According to HSE, a (100) film of Fe5 Pd2 Pt5 (thickness ≈ 12 Å, indices referred to the ordered cell) has a magnetic moment per atom of 1.60 Bohr magnetons per atom.
According to OFR2, the monoclinic Fe2 Ir5 Ni2(1 1 0) surface (C2/m) (10.6 Å thick film) (remark: not the ground state) has a magnetic moment per atom of 0.80 Bohr magnetons per atom.
At the GGA-PBEsol level, L12 CrPt3 (Pm-3m) shows a magnetic moment per atom of 0.66 Bohr magnetons per atom. Measurements on it find a saturation moment per atom of 0.63 μB (spontaneous magnetization).
At the HSE level, a (101) film of Pt4AgCu5 (about 8 Å thick ({501} on the underlying tetragonal axes), with Ni for the outermost Cu) shows a magnetic moment per atom of 0.09 Bohr magnetons per atom.